Calculated properties

At the GFN1-xTB (tight binding) level, S3Zr in P2_1/m (under uniaxial strain of +2% in the [100] direction) (remark: doubtful: it relaxed to a cell whose proportions differ from the given one's by over 8%) shows a calculated VBM–CBM gap of 1.07 eV. When unstrained S3Zr (P21/m) is measured, the band gap is 1.91 eV.
At the B3LYP level, Rb2CaCl2I2 in I4/mmm (at 6 GPa) shows a calculated VBM–CBM gap of 5.56 eV.
At the BLYP level, O6Pb2RuSr in R-3 shows a calculated VBM–CBM gap of 0.00 eV.
According to HISS, In7P3Bi2Sb2 in R3m has a calculated VBM–CBM gap of 0.00 eV.
According to evGW0@r2SCAN, S5SeSn3 in P3m1 has a calculated VBM–CBM gap of 1.87 eV.
At the HSE06 level, rutile SnO2 in P42/mnm (+1.5% biaxial strain in the (100) plane) shows a calculated VBM–CBM gap of 2.62 eV. As measured, unstrained SnO2 (rutile, P42/mnm) has a band gap of 3.54 eV (298 K, direct).
At the r2SCAN level, Sr2CN2BrI in Cm shows a calculated VBM–CBM gap of 4.50 eV.
At the PBEsol level, Ti2Cr in Cmcm (+2.4% uniaxial strain along [010]) shows a calculated VBM–CBM gap of 0.00 eV.
At the HSE06 level, AlIn5P6 in P3m1 shows a calculated VBM–CBM gap of 1.72 eV.
According to HSE06, AlAs3Ga2 in I-4m2 (ε_biax = -1% in the (001) plane) (remark: doubtful: the k-mesh, or the interpolation on it, may be too coarse) has a calculated VBM–CBM gap of 1.89 eV.
At the HSE06 level, In4NP2As in R3m shows a calculated VBM–CBM gap of 0.00 eV.
At the optB88-vdW level, PPt5Ti in P4/mmm (fixed ScPt5P cell) shows a calculated VBM–CBM gap of 0.00 eV.
At the B1WC level, KO2Sc in P4/nmm shows a calculated VBM–CBM gap of 5.10 eV.
At the OFR2 level, AlIn2Zr3 in P4/mmm shows a calculated VBM–CBM gap of 0.00 eV.
According to TM, CoFePt2 in I-4m2 (remark: not the ground state) has a calculated VBM–CBM gap of 0.00 eV.
According to SG4, Y3InO in Pm-3m has a calculated VBM–CBM gap of 0.00 eV.
According to r2SCAN+SOC, Cd4MgS5 in I-4m2 has a calculated VBM–CBM gap of 1.88 eV.
At the GW (G0W0 from PBE) level, AlInN2 in P-4m2 shows a calculated VBM–CBM gap of 2.09 eV. In the lab, Al0.5In0.5N (alloy, wurtzite, P63mc) shows an optical gap of 2.56 eV (film, sputtered on sapphire, degenerate n-type 10^20-10^21 cm-3, Burstein-Moss shifted).
According to DD-RSH-CAM, CdMg4S6Zn in C2/m (P = 5 GPa) has a calculated VBM–CBM gap of 3.27 eV.
At the N12 level, AlGaN2 in R3m shows a calculated VBM–CBM gap of 3.00 eV.
At the HSE06+D3(BJ) level, Nb2S8SnTi in P-1 (under uniaxial strain of -1.5% in the [001] direction) shows a calculated VBM–CBM gap of 0.00 eV.
At the HSE06 level, Pt3SbZn2 in P-3m1 (fixed Rh3Zn2Sb cell) shows a calculated VBM–CBM gap of 0.00 eV.
At the HSE06 level, C2Ge3Sn5 in Cm shows a calculated VBM–CBM gap of 0.00 eV.
At the PBEsol0 level, AsRbSn in R3m (fixed KSnAs cell) shows a calculated VBM–CBM gap of 1.48 eV.
At the BLYP level, IrMgZn in Amm2 shows a calculated VBM–CBM gap of 0.00 eV.
At the MN12-SX level, AlTaO4 in I41md shows a calculated VBM–CBM gap of 4.52 eV.
At the LDA level, Al3Hf2Ir3Mg3Zr in Imm2 shows a calculated VBM–CBM gap of 0.94 eV.
At the HISS+SOC level, PbSe4Zn3 in P-43m (fixed PbZn3S4 cell) shows a calculated VBM–CBM gap of 1.02 eV.
At the vdW-DF3-opt1 level, BrCsHRb in R3m shows a calculated VBM–CBM gap of 3.07 eV.
According to r2SCAN+D3(BJ), RbCsCd2As2 in P-3m1 (on the lattice of RbCsZn2As2) has a calculated VBM–CBM gap of 0.36 eV.
At the HSE06 level, AlCuW in P3_112 shows a calculated VBM–CBM gap of 0.00 eV.
At the HSE06+D3(BJ) level, H2InS2Tl in P-1 shows a calculated VBM–CBM gap of 2.06 eV.